Computed values

compound & space group & case & theory & remark & result & lab value \\
\hline
Ca2Nb2O7 & P-31m & (10-10) surface & r2SCAN & - & surface energy 0.50 J/m² & - \\
khatyrkite (copper dialuminide) & - & - & r2SCAN & - & shear modulus 43 GPa; modulus of elasticity 114 GPa & shear modulus = 41.4 GPa (4.2 K, ultrasonic pulse-echo), Young's modulus = 105 GPa (body-centred tetragonal) \\
CrLiGeO$_4$ & No. 91 & - & HSE06 & - & calculated smallest direct gap 5.21 eV; calculated SOC-corrected band gap 5.20 eV & - \\
Ni$_5$Co$_3$ & No. 10 & - & r2SCAN, for the best-conducting or the mean polarisation & above a zero of ε1 at 6.09 eV that is too damped to count & energy of the lowest-lying plasmon mode for the most conducting or the mean polarization 11.68 eV & - \\
barium hexaselenodiphosphate(IV) & No. 14 & (011) surface & r2SCAN & - & surface energy 0.22 J/m² & - \\
In$_2$Ir$_2$Mg$_3$ & No. 166 & (0001) surface & r2SCAN & - & surface energy 1.11 J/m² & - \\
InSe$_3$ & No. 1 & - & r2SCAN with independent particles and HSE06's gap, where absorption reaches 1 per μm & by direct transitions alone, 0.27 eV above the indirect gap & E(α = 1 μm⁻¹) 1.72 eV & - \\
CaGaO$_4$B & No. 37 & temperature: 300, grain: 20 & r2SCAN & - & lattice thermal conductivity along the c axis at 300 K (BTE, r2SCAN) 4.08 W/mK & - \\
Co$_4$Mn$_3$Ge$_6$ & No. 35 & (010) surface & r2SCAN & - & surface energy 1.45 J/m² & - \\
Tl2SeCl6 & Fm-3m & - & HSEsol & without LO-TO splitting & highest-frequency Γ mode without LO–TO splitting 306 cm-1 & - \\
NaGaW2O8 & P2/c & - & MPB, on r2SCAN with the gap of HSE06 & - & short-wavelength limit of anomalous group-velocity dispersion in a waveguide 633 nm & - \\
LiAgAl2Se4 & I-4 & - & r2SCAN & - & ΔE$_f$ -1.01 eV atom⁻¹ & - \\
Ga$_2$Sr$_3$P$_4$ & No. 15 & (101) surface & r2SCAN & - & VBM depth below vacuum 3.86 eV & - \\
GaInAu$_2$O$_4$ & No. 164 & - & strained cells' levels (r2SCAN, without spin-orbit coupling) & - & deformation potential E$_{def}$ of the valence band 4.3 eV & - \\
orthorhombic calcium hafnium oxide & - & - & r2SCAN+rVV10 & - & B$_0$ 174 GPa & - \\
Y$_2$Te$_4$O$_{11}$ & No. 15 & gap: HSE06, wavelength: 589, thickness: 500 & r2SCAN with independent particles and HSE06's gap, where absorption reaches 1 per μm & by direct transitions alone, 0.12 eV above the indirect gap & E(α = 1 μm⁻¹) 4.84 eV & - \\
berlinite aluminium orthophosphate & - & - & HSE06 & - & V/N 13.4 Å³ per atom & volume = 12.86 Å³/atom (diffraction) \\
LaVO3 & Pnma & - & r2SCAN & - & shear modulus 73 GPa; modulus of elasticity 194 GPa & - \\
Ni4Ge3Si & P21/m & (001) surface, no spin & r2SCAN & - & work function Φ 4.54 eV & - \\
VMg$_2$N$_3$ & No. 36 & - & r2SCAN & - & V/N 12.0 Å³ per atom & - \\
Ni$_6$SbTe$_2$ & No. 119 & - & r2SCAN+rVV10 & - & crystallographic density D$_x$ 8.53 g/cc; E$_{hull}$ (compound itself excluded from the hull) 96 meV per atom; cohesive energy E$_c$ 4.22 eV atom⁻¹; N(E$_F$) 0.56 per eV per atom & - \\
orthorhombic ErCoAl$_3$ intermetallic & Pnma, no. 62 & - & r2SCAN & - & ΔE$_f$ -0.52 eV atom⁻¹ & - \\
CsCuSe2 & P21/c & - & r2SCAN & - & V/N 33.9 Å³ per atom & - \\
Hg$_2$PmTe & No. 63 & (101) surface & r2SCAN+rVV10 & - & work function Φ 3.57 eV & - \\
Ga$_6$Fe$_6$Hf & No. 71 & - & r2SCAN+DMFT at 600 K with a fixed double counting, paramagnetic, with an assumed rate for phonons & - & DMFT-calculated specific electrical resistance at 600 K 142 μΩ cm & - \\
barium zinc oxide & No. 152 & - & Meep, on r2SCAN with the gap of HSE06 & - & metalens zone efficiency at 532 nm 23 % & - \\
Cu$_5$SrP$_3$ & No. 63 & - & r2SCAN & - & shear modulus 46 GPa; modulus of elasticity 120 GPa & - \\
Sr2Au3Sb & Fmmm & - & r2SCAN & - & degree of current spin polarization (negative when minority-spin dominated) 0.00 %; minimum plasma energy ħω_p over all directions 0.91 eV; maximum plasma frequency over all directions 3.93 eV; product of bulk resistivity and electron mean free path 32.1 10⁻¹⁶ Ω m²; ρλ figure of merit along the optimum axis 19.7 10⁻¹⁶ Ω m²; ρλ figure of merit along the least favorable axis 313.9 10⁻¹⁶ Ω m² & - \\
CoFeMg & No. 74 & - & r2SCAN & - & ΔE$_f$ 0.05 eV atom⁻¹ & - \\
Ir$_3$ScB & No. 221 & - & r2SCAN & with spin-orbit coupling & E$_{hull}$ (compound itself excluded from the hull) 104 meV per atom & - \\
BaSbTe3 & P212121 & - & HSE06 & - & V/N 36.7 Å³ per atom & volume = 35.51 Å³/atom (diffraction) \\
cubic antiperovskite AlLa$_3$N & - & - & r2SCAN & - & CIELAB a* − b* 5.5 & - \\